According to DFT (PBEsol), ordered In0.5Al1.5O3 (R3) (-1.5% biaxial strain in the (11-20) plane) has a volume of 9.3 Å³/atom. At the PBE+D3(BJ) level, NbSSe3W (P3m1) shows a formation energy of -0.78 eV/atom. According to DFT (PBEsol), Rb2SeBr6 (Fm-3m) (on the lattice of K2SeBr6) has a Poisson's ratio (Hill average) of 0.289, a longitudinal speed of sound in a polycrystal of 2.570 km/s, a transverse speed of sound in a polycrystal of 1.400 km/s and an elastic Debye temperature of 148.3 K. According to PW91, CCr2Hf4N (P-3m1) has a calculated band gap of 0.00 eV. At the SevenNet-l3i5 (machine-learned potential) level, ordered Hf0.5Zr0.5NbO4 (Pmm2) (remark: without LO-TO splitting) shows a highest zone-center phonon of 608 cm-1. At the r2SCAN+D3(BJ) level, bismuth bromide (BiBr3) (P6_322) (-1.5% biaxial strain in the (0001) plane) shows a lattice constant a of 6.825 Å, a lattice constant c of 6.562 Å, a density of 5.629 g/cm³, a mean distance to the nearest neighbour of 2.863 Å, a shortest distance from Bi to its first shell of neighbours of 2.863 Å and a longest distance from Bi to its first shell of neighbours of 2.863 Å. Experiment gives unstrained BiBr3 (P21/c) a density of 5.7 g/cm³ (298 K). At the HSE06 hybrid DFT level, Ca2InO6Sb (P4/mmm) shows a calculated smallest direct gap of 3.711 eV. In experiments on Ca2InO6Sb (P21/c), the band gap is 4.5 eV (powder, diffuse reflectance). According to DFT (PBEsol), As2CaHf (R-3m) (-0.5% biaxial strain in the (0001) plane) has a density of states within about 0.2 eV of the Fermi level of 0.162 states/eV per atom, a mean Fermi velocity of 6.502 10⁵ m/s, an energy relative to the unstrained cell of 0.498 meV/atom and a mean in-plane stress, positive in tension of -0.693 GPa.